DFT results

## Ge3Si (space group No. 115), (001)-plane biaxial strain: +3.6%
LDA results
V/N: 22.1 Å3/atom

## CdMgTe2 (space group P3m1)
MACE-MPA-0+D3(BJ) (machine-learned potential) results
V/N: 34.2 Å3/atom

## AlC2Ta3 MAX phase, (0001)-plane biaxial strain: +1%
PBE results
V/N: 13.6 Å3/atom
measured: unstrained AlC2Ta3 (P63/mmc): volume = 13.18 Å³/atom (293 K, diffraction)

## KLaRu2O6 (space group P4/mmm), +2.4% uniaxial strain along [001]
PBE results
V/N: 12.5 Å3/atom